Calculated properties

At the SOGGA11 level, cubic HoOH (F-43m, no. 216) (remark: doubtful: the cell isn't fully relaxed) shows a volume of 12.3 Å³ per atom. At the DFT (PBEsol) level, trigonal Sc3Cu2 (P-3m1, no. 164) shows a volume of 19.0 Å³ per atom. At the SCAN+rVV10 level, orthorhombic Ni2ZnHgGa2 (Pmmm, no. 47) (periodic 1/1 multilayer) shows a volume of 15.6 Å³ per atom. When YGa2 (P6/mmm) is measured, the volume is 21.05 Å³/atom (diffraction). At the PET-OMAD-S (machine-learned potential) level, monoclinic YGa2 (C2/m, no. 12) shows a volume of 20.4 Å³ per atom. At the DFT (r2SCAN) level, CsAlAsH (P3m1) shows a volume of 24.8 Å³ per atom. Experimentally, Cr (Im-3m) has a volume of 11.99 Å³/atom (diffraction). At the DFT (PBEsol) level, Cr (Im-3m) shows a volume of 11.1 Å³ per atom. According to PET-OMat-S (machine-learned potential), cubic Mo6MgCd (Pm-3, no. 200) (periodic 1/1 multilayer) has a volume of 16.3 Å³ per atom. According to PET-OMAD-S (machine-learned potential), monoclinic CuAl4 (C2/m, no. 12) has a volume of 15.0 Å³ per atom. According to DFT (PBEsol), orthorhombic Ag2GeSTe2 (Cmc2_1, no. 36) has a volume of 27.0 Å³ per atom. At the DFT (r2SCAN) level, cubic MoCo4Pt (F-43m, no. 216) (remark: doubtful) shows a volume of 12.3 Å³ per atom. At the DFT (r2SCAN) level, hexagonal Cu5Al (P-62m, no. 189) shows a volume of 11.9 Å³ per atom. At the hybrid DFT (HSE06) level, tetragonal RhAuCd2In2 (P4mm, no. 99) (periodic 1/1 multilayer) shows a volume of 22.4 Å³ per atom. At the DFT (r2SCAN) level, monoclinic SrY2Se2S2 (P2/m, no. 10) (periodic 1/1 multilayer) shows a volume of 29.0 Å³ per atom. Experiment gives Fe3Ge (P63/mmc) a volume of 12.21 Å³/atom (diffraction). According to DFT (PBEsol), Fe3Ge (Fm-3m) has a volume of 11.2 Å³ per atom. At the PET-OMAD-S (machine-learned potential) level, Zn2TaN3 (Cmc21) shows a volume of 12.5 Å³ per atom. At the hybrid DFT (HSE06) level, orthorhombic Cd2SiGeN4 (P222_1, no. 17) (periodic 2/2 multilayer) shows a volume of 12.4 Å³ per atom. According to DFT (PBEsol), monoclinic Ag2ZnCdInGa (Pm, no. 6) (periodic 1/1 multilayer) has a volume of 18.3 Å³ per atom. According to PET-OMat-S (machine-learned potential), orthorhombic Sr2Pd2Ga (Fdd2, no. 43) has a volume of 24.9 Å³ per atom. According to DFT (r2SCAN), Ag5Pd5Sn2 (Pmma) (2 + 2 superlattice) has a volume of 16.9 Å³ per atom. According to HSE06+D3, trigonal Ga2AlInSe2S2 (P3m1, no. 156) (periodic 2/2 multilayer) has a volume of 24.8 Å³ per atom. At the hybrid DFT (HSE06) level, tetragonal MgHgS2 (I-42d, no. 122) shows a volume of 24.2 Å³ per atom. At the rev-vdW-DF2 level, 3R-NbS2 shows a volume of 19.4 Å³ per atom. Experimentally, ZrC (Fm-3m) has a volume of 12.98 Å³/atom (298 K, diffraction). According to MS2, rock-salt ZrC has a volume of 12.9 Å³ per atom. Experimentally, PdSn (Pnma) has a volume of 18.74 Å³/atom (diffraction). At the hybrid DFT (HSE06) level, orthorhombic PdSn (Pnma, no. 62) shows a volume of 19.3 Å³ per atom. At the PET-OMat-S (machine-learned potential) level, tetragonal Zr8Cu2AsP (P422, no. 89) (periodic 1/1 multilayer) shows a volume of 19.2 Å³ per atom. At the PET-OMAD-S (machine-learned potential) level, Zr4RhCu (Cmmm) shows a volume of 18.7 Å³ per atom. In the lab, BaAgSb (P63/mmc) shows a volume of 30.99 Å³/atom (diffraction). At the SOGGA level, hexagonal BaAgSb (P6_3/mmc, no. 194) shows a volume of 29.9 Å³ per atom. According to DFT (r2SCAN), ZrNi2SiGe (I4mm) (3 + 3 superlattice) has a volume of 14.1 Å³ per atom. According to DFT (PBEsol), hexagonal Cr2CN (P-6m2, no. 187) (periodic 1/1 multilayer) has a volume of 8.0 Å³ per atom. At the DFT (r2SCAN) level, monoclinic BaSrAg4Pd2 (C2/m, no. 12) (periodic 2/2 multilayer) shows a volume of 23.2 Å³ per atom. According to DFT (r2SCAN), orthorhombic CsKNbVN4 (Pmm2, no. 25) (periodic 2/2 multilayer) has a volume of 19.6 Å³ per atom. According to MACE-MPA-0 (machine-learned potential), orthorhombic CuAgSc2S4 (P222_1, no. 17) (periodic 2/2 multilayer) has a volume of 23.0 Å³ per atom.